Calculated properties

[DFT-r2SCAN] Ba2BeN2 [I4/mmm, no. 139], +1.5% uniaxial deformation along [100] (remark: doubtful): orientationally averaged electronic relative permittivity εr,∞ = 5.742, isotropically averaged refractive index n(λ → ∞) = 2.396
[rVV10] Hf3PtSe8 [P-3m1, no. 164]: compression modulus = 38 GPa
[AM05] Ti4Fe [I4/m], +1.6% biaxial strain in the (001) plane: D(E) averaged from about 0.2 eV below to about 0.2 eV above EF = 1.357 states/eV per atom
[B3LYP] Au2ZnSiS2Te2 [C2, no. 5]: cell volume per atom = 29 Å3/atom
[DFT-HSE06] Bi2OS2 [Ibam, no. 72], +3% shear deformation between [100] and [001]: calculated energy band gap = 2.1 eV; vs experimental value: unstrained Bi2OS2 (tetragonal layered, CeOBiS2 type, P4/nmm): band gap = 0.99 eV (powder, diffuse reflectance)
[DFT-HSE06] Sc3InN4 [Pm-3m, no. 221], under 7.5 GPa pressure: calculated energy band gap = 1.4 eV
[HSE12] BaZn4La [F-43m, no. 216]: D(E) averaged from about 0.2 eV below to about 0.2 eV above EF = 0.632 states/eV per atom
[optPBE-vdW] RbNaZnF6 [P312] (remark: doubtful: a missing or small moment may come from starting with too little spin, or none): calculated energy band gap = 0.0 eV
[DFT-PBEsol] GaAl2As3 [P3m1], +2.4% biaxial strain in the (11-20) plane, other dimensions held: average nearest-neighbor distance ⟨dNN⟩ = 2.492 Å, shortest center-to-vertex distance in the Ga coordination polyhedron = 2.495 Å, distance from Ga to its farthest first-shell neighbor = 2.515 Å
[DFT-HSE06] HfSnS2Te2 [P-3m1] (remark: doubtful: it includes the strain energy of another functional's geometry): heat of formation = -0.7 eV per atom
[DFT (LDA)] CrAs2 [Pnnm] (remark: not the ground state): net magnetization = 0.7 μB per atom
[DFT-r2SCAN] LaZr3 [Pmm2, no. 25]: cell volume per atom = 26 Å3/atom
[r2SCAN+SOC] Sc3Se2S2 [C2/m, no. 12], biaxially strained by +3% in the (001) plane: D(E) averaged from about 0.2 eV below to about 0.2 eV above EF = 0.322 states/eV per atom
[rVV10] HfSn2S6 [R-3]: conduction-band effective mass = 0.50 m_0
[DFT-r2SCAN] Al2CS [P-4m2, no. 115]: heat of formation = -0.7 eV per atom
[DFT (LDA)] MgHg2ZnSe4 [R3m, no. 160], +0.8% uniaxial deformation along [0001]: calculated energy band gap = 0.0 eV
[PET-MAD-S 1.6 (machine-learned potential)] CsKAgF5 [Pmmm, no. 47] (remark: doubtful: the cell and its end members may not have kept one structure): mixing energy relative to Cs2AgF5 and K2AgF5 in the P4/mmm structure = -0.885 meV/atom
[r2SCAN+rVV10] Sn2OH2 [C2/m], on the lattice of Sn2OF2: softest optical mode frequency at q = 0 (negative if unstable) = 40.63 cm-1
[rigid-ion Morse (force field)] MgNi2O3 [C2/m]: G_Hill = 110.5 GPa, isotropic Young's modulus in the Voigt–Reuss–Hill (VRH) scheme = 276.4 GPa, Poisson's ratio νH in the Hill approximation = 0.250, polycrystalline P-wave velocity = 7.666 km/s, transverse acoustic velocity vT in polycrystalline form = 4.425 km/s, Debye temperature from elastic constants = 695.5 K
[rSCAN] VCo3Te4 [P-43m]: cell volume per atom = 22 Å3/atom
[PBEsol+DMFT] ZrVS3Se [P3m1, no. 156], at the lattice parameters of ZrSnS3Se: calculated energy band gap = 0.0 eV
[SevenNet-0 (machine-learned potential)] CaBeF4 [I41/a]: elastic stiffness constant C44 = 35.81 GPa, Poisson's ratio νH in the Hill approximation = 0.300, polycrystalline P-wave velocity = 6.401 km/s, transverse acoustic velocity vT in polycrystalline form = 3.418 km/s, Debye temperature from elastic constants = 507.6 K
[DFT-HSE06] CuAl3As2Te2 [P-4m2, no. 115]: calculated direct gap Eg,dir = 1.618 eV
[DFT-r2SCAN] BiInF4 [C2/c, no. 15]: cell volume per atom = 19 Å3/atom
[GFN1-xTB (tight binding)] GeSi3 [P3m1, no. 156], under 8 GPa pressure: calculated direct gap Eg,dir = 0.797 eV
[DFT-PBEsol] Sr2RuGaN [P4/mmm, no. 123]: ρλ figure of merit for basal-plane transport = 17.47 10⁻¹⁶ Ω m², c-axis resistivity scaling figure of merit (ρ0λ) = 15.61 10⁻¹⁶ Ω m², Poisson's ratio νH in the Hill approximation = 0.280, polycrystalline P-wave velocity = 4.692 km/s, transverse acoustic velocity vT in polycrystalline form = 2.595 km/s, Debye temperature from elastic constants = 310.8 K
[DFT-r2SCAN] Ba4PtP [P2/m, no. 10], biaxially strained by -0.5% in the (010) plane: cell volume per atom = 48 Å3/atom
[DFT-PBEsol] Sc2Co2MnFeGe4 [C222, no. 21] (remark: not the ground state): softest optical mode frequency at q = 0 (negative if unstable) = 66.41 cm-1
[DFT-HSE06] K4SiCN4 [C2/m, no. 12]: calculated energy band gap = 2.4 eV
[r2SCAN+D3(BJ)] HfSnTiSe6 [Cm, no. 8]: cell volume per atom = 25 Å3/atom
[DFT-PBEsol] Mg3ZnS2Te2 [C2, no. 5]: compression modulus = 49 GPa
[PBEsol+SOC] Ni9GaGe2 [P-3m1] (remark: doubtful: it includes the strain energy of another functional's geometry): mixing energy relative to Ni3Ge and Ni3Ga in the Pm-3m structure = -0.560 meV/atom